Computed values

crystal & symmetry & case & functional & remark & result & experiment \\
\hline
layered perovskite distrontium titanate & - & using the r²SCAN-relaxed structure & HISS & - & calculated Eg^dir 4.45 eV & - \\
hexagonal perovskite Ta4Ba5O15 & - & - & HSEsol & - & formation energy from the elements -3.2 eV atom⁻¹ & - \\
chalcopyrite AgGaS2 & I-42d & on the r2SCAN+D4 structure & r2SCAN meta-GGA & of the electrons alone, at long wavelengths & refractive index n 2.50; birefringence 0.0657 & refractive index = 2.4 (chalcopyrite), size of the birefringence = 0.054 (at 10600 nm) \\
hexagonal diiron phosphide & - & - & rVV10 & - & average volume per atom 11 Å3/atom & volume = 11.42 Å³/atom (85 K, diffraction) \\
1T-stannic selenide & P-3m1 & - & HSE06+D3 & - & average volume per atom 25 Å3/atom & volume = 25.64 Å³/atom (diffraction) \\
pyrite-type RhSe2 & Pa-3 & - & vdW-DF2 & - & formation energy from the elements -0.3 eV atom⁻¹ & - \\
SrB4O7 (strontium tetraborate) & Pmn2_1 & - & optB88-vdW & - & average volume per atom 8 Å3/atom & volume = 8.42 Å³/atom (diffraction) \\
ottemannite ditin trisulfide & Pnma & - & r2SCAN meta-GGA & - & average volume per atom 25 Å3/atom & volume = 23.34 Å³/atom (diffraction) \\
Bi4Si3O12 (bismuth orthosilicate) & I-43d & - & BLYP & - & electronic dielectric constant 4.06 & - \\
Yb & Fm-3m & - & optB88-vdW & - & unit cell dimension a 5.117 angstrom & a = 5.46 Å (fcc, 298 K) \\
anatase TiO2 & I41/amd & - & RPBE & the highest of several in any direction & LO phonon frequency at Γ 793 1/cm & - \\
TlAsSe2 & P21/c & - & vdW-DF-cx & - & calculated bandgap 0.7 eV & - \\
ScF3 (scandium(III) fluoride) & Pm-3m & - & revPBE+D3 & - & B0 87 GPa & bulk modulus = 60 GPa (powder, high-pressure diffraction in silicone oil) \\
RbH3Se2O6 & P2_12_12_1 & - & BLYP & - & formation energy from the elements -1.0 eV atom⁻¹ & - \\
SrTa2O6 & Pnma & - & vdW-DF2 & - & average volume per atom 14 Å3/atom & volume = 13.12 Å³/atom (diffraction) \\
skutterudite iridium triarsenide & - & - & HSE06, corrected for spin-orbit coupling & - & calculated bandgap 0.8 eV & - \\